DFT results

cubic Mg₄La₄Li₃CdIn₄ (P-43m, No. 215) by HSE06 -> formation energy -0.40 eV/atom
tetragonal WRh₂Al (P4/mmm, No. 123) by HSE06 -> formation energy -0.77 eV/atom
hexagonal Y₂CuAgO₄ (P-6m2, No. 187) by LDA (remark: doubtful) -> direction-averaged hole mass mh (harmonic mean) 5.865 m0
orthorhombic K₃AgH₄ (Imm2, No. 44) by N12-SX -> computed Eg 2.90 eV
trigonal K₂PdNiH₆ (P-3m1, No. 164) by HSE06 (remark: doubtful) -> computed lowest direct band-gap energy E_dir 0.901 eV
tetragonal Ta₄Ti₃W (P4/mmm, No. 123) by PET-OMAD-S (machine-learned potential) -> GH 20.85 GPa, isotropic Young's modulus in the Voigt–Reuss–Hill (VRH) scheme 59.69 GPa, C11 177.4 GPa, C12 141.9 GPa, C13 137.6 GPa, C33 145.8 GPa
triclinic C₁₀H₆Se₂ (P-1, No. 2), at 0.5 GPa by SevenNet-l3i5+D3(BJ) (machine-learned potential) (remark: doubtful: it relaxed to a cell whose proportions differ from the given one's by over 8%) -> volume 11.8 Å^3/atom; vs observed: C10H6Se2 (P-1) at ambient pressure: volume 12.25 Å³/atom (298 K, diffraction)
Pb4Mg2Se5Te (P-3m1), -1.2% biaxial strain in the (11-20) plane by HSE06 -> electron effective mass m* 0.24 m0
orthorhombic Mn₂HfTeO₈ (Cmmm, No. 65), no spin by HSE06 -> computed Eg 0.00 eV
tetragonal Ba₂CdH₆ (I4/mmm, No. 139) by SCAN+rVV10 (remark: doubtful) -> direction-averaged hole mass mh (harmonic mean) 0.460 m0
tetragonal Ti₄NbCo₅ (P4/mmm, No. 123), -1.6% biaxial strain in the (100) plane by rMS-RPBEl (remark: doubtful) -> average DOS within approximately ±0.2 eV of the Fermi level 0.743 states/eV per atom, spin polarization ratio near the Fermi energy 31.76 %, max. atomic spin moment ms 1.130 μ_B
tetragonal CaLaFe₄Ge₄ (P4/mmm, No. 123) by HSE06 -> magnetization M 1.20 Bohr magnetons per atom